Q: What does PBE+U give for RbCo2Ta3O10 (space group P4/mmm)?
A: The volume per atom is 14.7 A^3/atom.

Task: estimate the GGA-PBE result for GaAlN2 (space group P3m1) (-1% equibiaxial strain in (0001)).
Answer: effective mass of electrons 0.28 m0

Task: estimate the PET-MAD-S 1.6 (machine-learned potential) result for W2MoSi6 (space group C2/m).
Answer: compression modulus 198 GPa

Task: estimate the GGA-PBEsol result for Nb3Mo3AgAl (space group Pmm2) (under uniaxial strain of -1.2% in the [010] direction).
Answer: volume per atom 16.0 A^3/atom

Q: What does PW91 give for InGaPAs (space group Pmm2) (+1% equibiaxial strain in (100))?
A: The lowest optical-branch frequency at the BZ center (negative for an imaginary mode) is 66.75 cm-1.

Task: estimate the MACE-MPA-0 (machine-learned potential) result for Y2NiMnO6 (space group P-6m2).
Answer: volume per atom 12.9 A^3/atom

Task: estimate the GGA-PBE result for Pb3HfTi2O9 (space group P4/mmm).
Answer: computed E_g^dir 1.621 eV

Task: estimate the PET-OMat-S (machine-learned potential) result for W4S3Se5 (space group Cm) (Cm site ordering, fraction of unlike pairs = 55%) (remark: doubtful: it includes the strain energy of another functional's geometry).
Answer: formation energy from the elements -0.64 eV per atom

Task: estimate the GGA-PBE result for InAuP2 (space group P-4m2).
Answer: lowest optical-branch frequency at the BZ center (negative for an imaginary mode) 68.45 cm-1

Q: What does DFT-LDA give for Na2O (space group Pn-3m)?
A: The computed E_g^dir is 0.666 eV.

Q: What does SevenNet-0 (machine-learned potential) give for HfNbTi2O8 (space group P422) (-1.6% equibiaxial strain in (100)) (remark: doubtful: the cells may differ in a second way, such as a distortion that only some of them made, so their differences needn't come from the stated change)?
A: The volume per atom is 10.5 A^3/atom.

Task: estimate the GGA-PBE result for RbAlF4 (space group Pmmn).
Answer: total-energy difference E − E_P4/mbm 0.00 meV atom⁻¹

Task: estimate the GGA-PBEsol result for Hf3CN (space group R-3).
Answer: volume per atom 13.9 A^3/atom

Q: What does PBE+D3(BJ) give for InGa3S4 (space group P3m1) (-1.5% uniaxial strain along [1-100])?
A: The elastic strain energy is 1.529 meV atom⁻¹ and the stress along the uniaxial loading direction (positive for tension) is -1.365 GPa.

Q: What does r2SCAN+D3(BJ) give for Cd3ZnS2Se2 (space group Cmm2)?
A: The effective mass of electrons is 0.13 m0.

Q: What does GGA-PBEsol give for Cs2YAgCl6 (space group Fm-3m) (-2% equibiaxial strain in (001))?
A: The theoretical density is 3.880 g/cc, the mean nearest-neighbour (NN) spacing is 2.806 Å, the distance from chlorine to the closest atom in its first coordination shell is 2.582 Å, the maximum first-shell bond length around chlorine is 2.779 Å and the strain perpendicular to the (001) plane is 2.037 %.

Q: What does r²SCAN give for NaBr (space group P63/mmc) (initialized in the P-62m phase)?
A: The volume per atom is 26.8 A^3/atom.
Experimentally, NaBr (Fm-3m) has a volume of 26.65 Å³/atom (305 K, diffraction).

Task: estimate the GGA-PBEsol result for AlFe3O6 (space group R3).
Answer: directional harmonic mean hole mass ⟨1/m_h*⟩⁻¹ 1.045 m0 and largest local magnetic moment (spin contribution) 3.671 Bohr magnetons

Q: What does r²SCAN give for Ag2Mn3VO8 (space group R-3m)?
A: The net magnetic moment μ is 0.86 μ_B/atom.

Q: What does GGA-PBE give for SnSi3O8 (space group C2/m) (-0.5% equibiaxial strain in (100))?
A: The directional harmonic mean hole mass ⟨1/m_h*⟩⁻¹ is 1.380 m0, the elastic strain energy is 0.738 meV atom⁻¹ and the average in-plane stress (tensile positive) is -2.433 GPa.

Q: What does GGA-PBE give for CrMnB8 (space group C2/m) (under uniaxial strain of +1.2% in the [100] direction)?
A: The volume per atom is 7.4 A^3/atom.

Task: estimate the GGA-PBEsol result for CoPtPd2Si4 (space group Pm) (under uniaxial strain of -1% in the [010] direction).
Answer: DOS near E_F (about ±0.2 eV) 0.276 states/eV per atom, elastic strain energy 0.414 meV atom⁻¹ and stress along the uniaxial loading direction (positive for tension) -0.846 GPa

Task: estimate the HSE result for zinc-blende InAs (space group F-43m) (-4.5% biaxial strain in the (001) plane, other dimensions held).
Answer: computed E_g^dir 0.887 eV
In experiments on unstrained InAs (zinc blende, F-43m), the band gap is 0.36 eV.

Task: estimate the GGA-PBE result for In4PAs3 (space group Pmm2).
Answer: formation energy from the elements -0.23 eV per atom